Calculated properties

PET-OMat-S (machine-learned potential) gives half-Heusler NiScSb [F-43m] a volume of 18.9 Å³/atom.
GFN1-xTB (tight binding) predicts that Ga3NO3 [P63/m, no. 176] (-1.2% biaxial strain in the (10-10) plane) has a volume of 13.9 Å³/atom.
DFT-LDA gives Ge2Ga2O5 [P-3m1, no. 164] a volume of 11.3 Å³/atom.
EAM (force field) predicts that TaNi3 [Pmmn] (+1% uniaxial strain along [001]) has a volume of 12.0 Å³/atom. Measurements on unstrained TaNi3 (Pmmn) find a volume of 12.34 Å³/atom (diffraction).